Within HSE06+D3, C5H5NO in P41212, No. 92 is found to have a lattice constant a of 5.688 Å, a lattice constant c of 13.80 Å, a density of 1.415 g/cm³, a mean distance to the nearest neighbour of 1.116 Å, a shortest distance from C to its first shell of neighbours of 1.080 Å and a longest distance from C to its first shell of neighbours of 1.082 Å. In experiments on it, a = 5.661, c = 13.625 Å (295 K, diffraction).
Within r2SCAN+rVV10, Si2H2Cl4 in P21/c, No. 14 (remark: doubtful) is found to have a mean electron mass of 1.83 electron masses.